Calculated properties

CuH (P63mc) by r²SCAN+D3 → formation energy 0.11 eV/atom [measured: formation enthalpy 5.1 kcal/mol (298 K)]
D024 TiPd3 (P63/mmc) by HSEsol → formation energy -0.77 eV/atom [measured: formation enthalpy -260 kJ/mol (powder, direct synthesis calorimetry)]